Calculated properties

SrRuO3 (space group #221), on the lattice of SrFeO3
functional: DFT-PBEsol
near-E_F spin polarization: 7.50 %
largest local magnetic moment (spin contribution): 0.582 μ_B
observed: unstrained SrRuO3 (Pnma): ordered moment 1.4 μB (for Ru, neutron powder diffraction)

VSSe (space group P3m1)
functional: PBE+D3(BJ)
near-E_F spin polarization: 0.34 %

MnPtSb (space group #131)
functional: DFT-PBEsol
near-E_F spin polarization: -20.86 %
largest local magnetic moment (spin contribution): 3.942 μ_B
energy per atom referenced to the F-43m atomic arrangement: 177.9 meV/atom
observed: MnPtSb (F-43m): ordered moment 4.02 μB (for Mn, XMCD sum rules)

VRu2NbO8 (space group #6)
functional: DFT-r2SCAN
near-E_F spin polarization: 23.95 %
largest local magnetic moment (spin contribution): 1.121 μ_B